Q: What does PET-OMat-S (machine-learned potential) give for In4GaAl3N8 (#8)?
A: The bulk elastic modulus is 145 GPa.

Q: What does WC give for Ge2SSe (#31)?
A: The theoretical smallest direct gap is 1.090 eV.
When Ge2SSe (alloy, Pnma) is measured, the smallest direct gap is 1.38 eV (polarised absorption and photoreflectance).